Computed values

ordered Zr0.5Ti0.5Si in P2_1/m, biaxial ε∥ = +1%, (100) plane / DFT (PBE) / density of states within about 0.2 eV of the Fermi level 0.306 states/eV per atom / energy relative to the unstrained cell 2.846 meV/atom / mean in-plane stress, positive in tension 2.865 GPa
YAsGa4Al2N8 in I-4m2 / PET-OMat-S (machine-learned potential) / lowest optical phonon at the zone centre (negative if imaginary) 103.6 cm⁻¹
BiCoS3 in P4mm / DFT (LDA) / density of states within about 0.2 eV of the Fermi level 0.720 states/eV per atom
ZrNb2N3 in P-3m1, at 8 GPa / DFT (PBEsol) / calculated band gap 0.00 eV
BiAlN2 in P4/mmm / DFT (PBEsol) / density 8.263 g/cm³ / mean distance to the nearest neighbour 2.354 Å / lattice constant a 3.357 Å / lattice constant c 4.708 Å / mean distance from the Bi site to its 6 nearest neighbours 2.367 Å
SnSSe, ultrathin sheet / DFT (PBEsol) (remark: doubtful) / electron affinity 5.39 eV
B4N3P in P-43m / optB88-vdW / lowest optical phonon at the zone centre (negative if imaginary) 489.5 cm⁻¹
ordered W0.5Mo0.5SeTe in P-6m2 / PBEsol+D3(BJ) / hole mass (harmonic mean over directions) 0.582 m_e
Hf3S5Te, ultrathin sheet, ε_biax = +1.5% in plane / HSE06@PBE / ionization energy 6.45 eV
Mg4CdZnO6 in P-3m1, under uniaxial strain of +1% in the [11-20] direction / DFT (PBEsol) / calculated band gap 2.16 eV
Pd2Si in I4/mmm / DFT (PBE) / bulk modulus 159 GPa
cotunnite (PbCl2) / DFT (PBEsol) / volume 25.4 Å³/atom; vs experiment: volume 25.91 Å³/atom (diffraction)
Rb2PdF6 in Fm-3m, -3% biaxial strain in the (001) plane, other dimensions held / rev-vdW-DF2 / energy relative to the unstrained cell 4.651 meV/atom / mean in-plane stress, positive in tension -1.588 GPa
LuFeBC in P4mm / DFT (LDA) / net magnetic moment 0.34 μB/atom
cubic CsPbF3 in Pm-3m, -0.75% uniaxial strain along [001] / hybrid DFT (HSE06) / calculated band gap 3.66 eV
cubic BaZrO3 in Pm-3m, +2.4% uniaxial strain along [111], other dimensions held / DFT (LDA) / energy relative to the unstrained cell 7.039 meV/atom / uniaxial stress, positive in tension 6.665 GPa